DFT results

With DFT (PBEsol), we obtain for PtAgCu₂ intermetallic (I-4m2) a ΔEf of 0.0 eV atom⁻¹.
With DFT (PBEsol), we obtain for BaCu2S2 (I4/mmm) a ΔEf of -1.0 eV atom⁻¹.
Calculations on TiWAl₂ intermetallic (P4/mmm) with PET-MAD-S 1.6 (machine-learned potential) yield a ΔEf of -0.2 eV atom⁻¹.
With LAK, we obtain for the cadmium tin telluride Cd₃SnTe₄ (P4/mmm) (remark: doubtful: it includes the strain energy of another functional's geometry) a ΔEf of -0.3 eV atom⁻¹.
Calculations on TiNbAl₂ intermetallic (I-4m2) with DFT (PBEsol) yield a ΔEf of -0.3 eV atom⁻¹.
Calculations on GaAlAs2 (R-3m) with DFT (PBE) (remark: doubtful: it includes the strain energy of another functional's geometry) yield a ΔEf of -0.1 eV atom⁻¹.
Calculations on the cadmium mercury sulfide CdHgS₂ (P3m1) with LAK yield a ΔEf of -0.5 eV atom⁻¹.
With PBE+D3(BJ), we obtain for cubic perovskite CsCdBr₃ (Pm-3m) a ΔEf of -1.5 eV atom⁻¹. In experiments on CsCdBr3 (P63/mmc), the formation enthalpy is -743 kJ/mol (powder, 298.1 K, solution calorimetry).
Calculations on the calcium copper antimonide CaCuSb (P6₃/mmc) with DFT (PBEsol) yield a ΔEf of -0.7 eV atom⁻¹.
Calculations on In₂AlP₂As (I-4m2) with vdW-DF-C09 yield a ΔEf of -0.3 eV atom⁻¹.
Calculations on Cr3Si-type Ti₃Pt with PET-OMAD-S (machine-learned potential) yield a ΔEf of -0.7 eV atom⁻¹.
With optB88-vdW, we obtain for CuAu-type NbIr a ΔEf of -0.6 eV atom⁻¹.
Calculations on NbRuCo₂ intermetallic (P4/mmm) with DFT (PBEsol) yield a ΔEf of -0.2 eV atom⁻¹.
Calculations on CsCl-type RuSi (Pm-3m) with r2SCAN meta-GGA yield a ΔEf of -0.7 eV atom⁻¹. Experimentally, RuSi (phase not stated) has a formation enthalpy of -84.098 kJ/mol.
With DFT (PBEsol), we obtain for the zirconium tungsten titanium germanide ZrWTi₂Ge₄ (I-4m2) a ΔEf of -0.3 eV atom⁻¹.
Calculations on MoSiC₂ (P-4m2) with revPBE (remark: doubtful: it includes the strain energy of another functional's geometry) yield a ΔEf of 0.4 eV atom⁻¹.
With PW91, we obtain for Li₃Ga₂ intermetallic (R-3m) a ΔEf of -0.3 eV atom⁻¹.
Calculations on HfSiC2 (R3m) with DFT (PBEsol) yield a ΔEf of 0.0 eV atom⁻¹.
Calculations on Pt₂Cu intermetallic (P-3m1) with r2SCAN meta-GGA yield a ΔEf of -0.1 eV atom⁻¹.
Calculations on Mo₂SbP (P-6m2) with r2SCAN meta-GGA yield a ΔEf of -0.2 eV atom⁻¹.
With r2SCAN meta-GGA, we obtain for the rubidium scandium sulfide RbScS₂ (R-3m) (remark: doubtful: it includes the strain energy of another functional's geometry) a ΔEf of -2.0 eV atom⁻¹.
Calculations on the cadmium tin sulfide CdSnS₂ (P-6m2) with WC yield a ΔEf of -0.4 eV atom⁻¹.
Calculations on the yttrium lithium germanide YLiGe (P6₃mc) with DFT (PBEsol) yield a ΔEf of -0.7 eV atom⁻¹.
Calculations on the vanadium titanium niobium nitride VTiNbN₃ (I4mm) with r2SCAN meta-GGA yield a ΔEf of -1.4 eV atom⁻¹.